Simulation summary

Task: estimate the DFT (r2SCAN) result for Co₂PtTe₄ (space group Fd-3m).
Answer: lattice parameter a 10.74 Å

Task: estimate the hybrid DFT (HSE06) result for AsLa₆Mg₁₂P₁₇Zn₆ (space group P31m).
Answer: lattice parameter a 7.178 Å and unit-cell edge length c 21.48 Å

Task: estimate the SG4 result for SrCaPd2O6 (space group Amm2).
Answer: average volume per atom 12 A^3/atom

Task: estimate the rev-vdW-DF2 result for Ge₂S₆Te (space group C2/m).
Answer: heat of formation -0.2 eV per atom

Task: estimate the DFT (r2SCAN) result for the neutral point defect V_Cl in Bi₂ClO₄Tm (space group P4/mmm) (32-atom supercell, referenced to the pure elements) (remark: doubtful: the cells may be in different spin or electronic states, so their differences needn't come from the stated change).
Answer: ΔEf 3.6 eV

Task: estimate the DFT-PBEsol result for a (100)-oriented ordered ZnS₀.₂Se₀.₄Te₀.₄ surface (space group I-4m2) (film 6.1 angstroms in thickness).
Answer: calculated smallest direct gap 1.463 eV

Task: estimate the DFT (LDA) result for the neutral point defect S_Se in ordered KLiS₀.₅Se₀.₅ (space group P4mm) (24-atom supercell, referenced to the pure elements) (remark: doubtful: it includes the strain energy of another functional's geometry).
Answer: ΔEf -0.2 eV

Q: What does HSE12s give for the point defect C_O (next to 1 Ta) in Ba₄CaO₁₂Ta₃ (space group Im-3m) (4.17% C-doped)?
A: The D(E) averaged from about 0.4 eV below to about 0.4 eV above EF is 0.000 states/eV per atom.

Task: estimate the DFT (r2SCAN) result for a (110)-oriented As₂Rb₃ surface (space group C2/c) (film 12.6 angstroms in thickness).
Answer: calculated band-gap energy 0.0 eV

Task: estimate the hybrid DFT (HSE06) result for AgInSn2 (space group P4/mmm).
Answer: calculated band-gap energy 0.0 eV

Task: estimate the DFT-PBEsol result for the point defect Be_Ga in alpha-Ga₂O₃ (1/16 substitution).
Answer: net magnetic moment of the simulation cell (spin only) 1 μ_B and highest spin magnetic moment among all atomic sites 0.169 μ_B

Task: estimate the DFT-PBEsol result for the neutral point defect V_Y in In₆YZn (space group P4/mmm) (32-atom supercell).
Answer: D(E) averaged from about 0.4 eV below to about 0.4 eV above EF 0.478 states/eV per atom

Q: What does PBEsol+DMFT give for the neutral point defect V_Al in Al₃CoSn₂Zr₃ (space group P31m) (27-atom supercell)?
A: The maximum long-time d-shell magnetic moment in the paramagnetic phase is 0.340 μ_B and the maximum equal-time d-shell moment is 1.431 μ_B.

Q: What does hybrid DFT (HSE06) give for Cu₂MgSe₄Sn (space group P-42m)?
A: The c44 is 30.93 GPa and the Poisson's ratio (Hill) is 0.322.

Task: estimate the DFT (r2SCAN) result for the point defect S_Se (site 2 of 2) in ordered Sn₃SbTe₀.₅Se₁.₅ (space group P-1) (1/9 substitution) (remark: doubtful: the cells may differ in a second way, such as a distortion that only some of them made, so their differences needn't come from the stated change).
Answer: lattice parameter a 4.352 Å, lattice parameter b 8.534 Å, unit-cell edge length c 9.804 Å, average distance from the impurity site to the 6 nearest atoms 3.075 Å and change in cell volume per atom 1.930 %

In experiments on CuGaSe2 (I-42d), the volume is 21.76 Å³/atom (293 K, diffraction).
Task: estimate the SevenNet-0+D3(BJ) (machine-learned potential) result for chalcopyrite CuGaSe₂ (space group I-42d).
Answer: average volume per atom 22 A^3/atom

Q: What does DFT-PBEsol give for a (101) thin film of Ba₄CaZn (about 8 Å thick, orientation given in the ordered crystal's axes, with strontium in place of the outermost barium)?
A: The D(E) averaged from about 0.2 eV below to about 0.2 eV above EF is 1.674 states/eV per atom.

Q: What does DFT (r2SCAN) give for ordered Ta₀.₅Nb₀.₅Te₄ (space group P422) (remark: doubtful: the cell and its end members may not have kept one structure)?
A: The energy of mixing ΔE_mix (reference states: TaTe₄ and NbTe₄, both in space group P4/mcc) is -0.864 meV atom⁻¹.

Task: estimate the DFT-PBEsol result for a (10-10)-oriented In₃La₃Pt₂ surface (space group P-62m) (film 13.5 angstroms in thickness).
Answer: electron work function 2.9 eV

When CuOPU (P4/nmm) is measured, the ordered moment is 2.42 μB (for U, 2 K, neutron powder diffraction).
Q: What does hybrid DFT (HSE06) give for CuOPU (space group P4/nmm)?
A: The highest spin magnetic moment among all atomic sites is 1.694 μ_B.

Q: What does vdW-DF-cx give for orthorhombic KNbO₃?
A: The calculated width of the largest electronic gap close to EF is 2.151 eV and the calculated occupied-unoccupied gap is 2.151 eV.

Task: estimate the AM05 result for the point defect Pb_In (6-fold site) in Ag₂BiIn₅Ni₂ (space group P3m1) (1/15 substitution) (remark: doubtful: it includes the strain energy of another functional's geometry).
Answer: substitution energy 0.6 eV

Q: What does vdW-DF-C09 give for the point defect Zn_Cu (site 2 of 2) in Cu₃S₈Ta₂Tl₃ (space group P1) (1/6 substitution)?
A: The calculated width of the largest electronic gap close to EF is 1.718 eV and the calculated occupied-unoccupied gap is 0.000 eV.

Q: What does DFT (r2SCAN) give for the neutral point defect Ag_Cu in Ag₂Cu (space group P4/mmm) (24-atom supercell)?
A: The D(E) averaged from about 0.4 eV below to about 0.4 eV above EF is 0.259 states/eV per atom.

Q: What does HSEsol give for a sheet of Bi2O2BrI (space group P4mm) (2 layers) (remark: doubtful)?
A: The E_vac − E_VBM is 7.1 eV.

Task: estimate the SCAN+rVV10 result for GaGeMn₂ (space group I4mm).
Answer: calculated band-gap energy 0.0 eV

Task: estimate the r2SCAN+rVV10 result for TaW3S6Se2 (space group Pmm2).
Answer: D(E) averaged from about 0.4 eV below to about 0.4 eV above EF 0.207 states/eV per atom

Q: What does hybrid DFT (HSE06) give for ordered Ga₀.₈Al₀.₂As₀.₂Sb₀.₈ (space group R3m)?
A: The heat of formation is -0.3 eV per atom.

Q: What does DFT-PBEsol give for Al₈CoCu₂ (space group C2/m)?
A: The calculated band-gap energy is 0.0 eV.

Q: What does DFT-PBEsol give for B₈FeMn (space group P2/m)?
A: The D(E) averaged from about 0.4 eV below to about 0.4 eV above EF is 0.263 states/eV per atom, the spin polarisation near the Fermi level is -4.83 %, the G_Hill is 229.0 GPa, the Hill Young's modulus EH is 543.7 GPa, the maximum phonon frequency at Γ (simulation cell) is 961.5 cm^-1 and the highest spin magnetic moment among all atomic sites is 0.501 μ_B.

Task: estimate the DFT-PBEsol result for AsSb₅Y₆ (space group C2/m).
Answer: Debye temperature from elastic wave velocities 277.7 K

Q: What does hybrid DFT (HSE06) give for a (001) thin film of CaO₂ (roughly 14 Å in thickness, outermost Ca sites occupied by Ba)?
A: The electron affinity (EA) is 0.5 eV.